Calculated properties

AuAl in Pnma, orthorhombic / DFT (r2SCAN) / volume per atom 17.3 Å³ per atom
CuMgV₂O₆ in Pca2₁, orthorhombic / r²SCAN+U / volume per atom 11.3 Å³ per atom
BaRh₂SiS₆ in P1, triclinic / DFT (r2SCAN) / volume per atom 21.6 Å³ per atom
Mg2(SO4)S in P2221 / r²SCAN+rVV10 / volume per atom 13.9 Å³ per atom
BeB₂N₂ in Pnnm, orthorhombic / DFT (r2SCAN) / volume per atom 6.9 Å³ per atom
ZrOsB2 in Pnma / DFT (r2SCAN) / volume per atom 11.6 Å³ per atom
HgMn₄Te₄ in P4/nmm, tetragonal / r²SCAN+rVV10 / volume per atom 29.0 Å³ per atom
Ni₃Ga₂Ge in P6̄m2, hexagonal / DFT (r2SCAN) / volume per atom 13.8 Å³ per atom
Ga₂AlSbSe₃ in Cm, monoclinic / r²SCAN+rVV10 / volume per atom 25.5 Å³ per atom
Cu₃Nb₂N₃S in Pca2₁, orthorhombic / r²SCAN+rVV10 / volume per atom 12.8 Å³ per atom
Be₂B in I4/mcm, tetragonal / DFT (r2SCAN) / volume per atom 7.2 Å³ per atom [measured: Be2B (Fm-3m): volume 8.49 Å³/atom (diffraction)]
LaCo₂As₃ in Pbcm, orthorhombic / r²SCAN+rVV10 / volume per atom 17.3 Å³ per atom
Fe9O14 in P21/c / r²SCAN+U / volume per atom 10.1 Å³ per atom
PdScTe₃ in P3, trigonal, spin polarization neglected / r²SCAN+rVV10 / volume per atom 26.6 Å³ per atom
AlBO₃ in C2/c, monoclinic / PBE0 / volume per atom 7.5 Å³ per atom [measured: AlBO3 (R-3c): volume 7.91 Å³/atom (diffraction)]
NiAs₂S₄ in P2₁/c, monoclinic / r²SCAN+rVV10 / volume per atom 20.6 Å³ per atom
kamiokite (Fe₂Mo₃O₈) / r²SCAN+U / volume per atom 11.3 Å³ per atom [measured: volume 11.16 Å³/atom (diffraction)]
CoAuTe4 in P2/m / r²SCAN+rVV10 / volume per atom 25.3 Å³ per atom
Y₂MgPdO₅ in P2₁, monoclinic / DFT (r2SCAN) / volume per atom 13.3 Å³ per atom
HfRu₂Se₆ in Pmn2₁, orthorhombic / r²SCAN+rVV10 / volume per atom 20.4 Å³ per atom
Ni₂AlZr₂N₅ in P1, triclinic / DFT (r2SCAN) / volume per atom 11.0 Å³ per atom
Zn₃InN₃ in P6₃/mmc, hexagonal / DFT (r2SCAN) / volume per atom 11.9 Å³ per atom
Mn₃FeB₁₆ in P2/m, monoclinic / DFT (r2SCAN) / volume per atom 7.2 Å³ per atom
TaMoCrC in P4/nmm, tetragonal / DFT (r2SCAN) / volume per atom 13.0 Å³ per atom